Simulation summary

Tl2Na2PBr [P4mm, tetragonal]; LDA (remark: without LO-TO splitting); highest zone-center phonon 240 cm⁻¹
NbSe2, nanosheet, uniaxial Δa/a_0 = +2%, with a the shortest lattice vector; GFN1-xTB (tight binding); density of states within about 0.2 eV of the Fermi level 1.231 states/eV per atom; energy relative to the unstrained cell 0.736 meV/atom; uniaxial stress, positive in tension 0.489 N/m
Cs2AuF4 [I4/mmm]; PBEsol (remark: doubtful); shortest distance from Au to its first shell of neighbours 2.071 Å
TiTaO4 [Cmmm, orthorhombic]; WC; density of states within about 0.2 eV of the Fermi level 0.577 states/eV per atom; spin polarisation near the Fermi level 27.06 %; largest spin moment on one atom 0.265 μB
BaCaNb2O6 [Amm2, orthorhombic]; PBE; volume 13.5 Å³ per atom
Pt5CoSi2Ge [Pm, monoclinic]; PBEsol; magnetic moment 0.05 μB per atom
CsCl-type ZnLa; r²SCAN; volume 26.5 Å³ per atom; vs experiment: volume = 26.37 Å³/atom (diffraction)
Cd2HgZnTe4 [P3m1], P3m1 order with 10% unlike pairs; SevenNet-l3i5 (machine-learned potential); energy relative to the P3m1 order with 20% unlike pairs -2.480 meV/atom
Zr3Mo3GaSn [R3, rhombohedral], +1.5% [1-100] uniaxial strain; PBEsol; volume 18.0 Å³ per atom
MgTeO4 [Cmcm, orthorhombic]; LDA (remark: doubtful); hole mass (harmonic mean over directions) 2.573 m_e
CsRbCa2I6 [P4/mmm, tetragonal]; PBE; calculated smallest direct gap 3.839 eV
Na2Mn3InO8 [R-3m, rhombohedral]; PBE+U; formation energy -1.92 eV per atom
NaFeZn3F9 [P-6c2, hexagonal]; PBE+U; volume 14.7 Å³ per atom
SnPb2S3 [I4/mmm], +1.5% uniaxial strain along [001], other dimensions held; PBE; mean distance to the nearest neighbour 2.969 Å; shortest distance from S to its first shell of neighbours 2.957 Å; longest distance from S to its first shell of neighbours 3.114 Å
NbMo3N4 [P-6m2]; PET-OMat-S (machine-learned potential); formation energy -0.63 eV per atom
fcc Cu, P = 8 GPa; r2SCAN+D3(BJ); volume 10.8 Å³ per atom; vs experiment: Cu (Fm-3m) at ambient pressure: volume = 11.60 Å³/atom (diffraction)
HfN [P63/mmc, hexagonal], -1.2% [0001] uniaxial strain; PBEsol; density of states within about 0.2 eV of the Fermi level 0.243 states/eV per atom; energy relative to the unstrained cell 2.895 meV/atom; uniaxial stress, positive in tension -6.551 GPa
GeSiO4 [P21/c]; r²SCAN; electron effective mass 0.31 electron masses
alumotantite (AlTaO4); GLLB-SC (remark: doubtful: the k-points may have missed a band edge, or a crossing of bands); calculated band gap 5.88 eV
HfZrSi2O8 [I-4m2]; PBEsol; hole mass (harmonic mean over directions) 2.381 m_e
perovskite KMgH3, -0.75% biaxial strain parallel to (001); SevenNet-l3i5 (machine-learned potential); energy relative to the unstrained cell 0.324 meV/atom; mean in-plane stress, positive in tension -0.539 GPa
β-MnSe; PBEsol (remark: not the ground state; without LO-TO splitting); highest zone-center phonon 209 cm⁻¹
YInAl2O6 [R32, rhombohedral], -2% biaxial strain parallel to (0001); PBE; energy relative to the unstrained cell 12.88 meV/atom; mean in-plane stress, positive in tension -10.06 GPa
Ba2TiNbO6 [P4/mmm]; MACE-MPA-0 (machine-learned potential) (remark: without LO-TO splitting); highest zone-center phonon 463 cm⁻¹